First-principles data

1. NiAg4 (I4/mmm): PBEsol formation enthalpy 0.11 eV per atom
2. cubic perovskite BaSiO3 (Pm-3m): PBEsol electron effective mass 0.24 m_e
3. Pd2NiIn (P4/mmm), on the lattice of Pd2AuIn: PBEsol C12 71.75 GPa, C13 84.14 GPa, C33 133.5 GPa, C44 55.42 GPa, maximum spin magnetic moment on a single atom 0.505 Bohr magnetons, VRH Poisson's ratio 0.319
4. Pd (Fm-3m), -0.75% biaxial strain in the (111) plane: GFN1-xTB (tight binding) cell volume per atom 15.8 A^3/atom [experimental value: unstrained Pd (Fm-3m): volume 14.71 Å³/atom (diffraction)]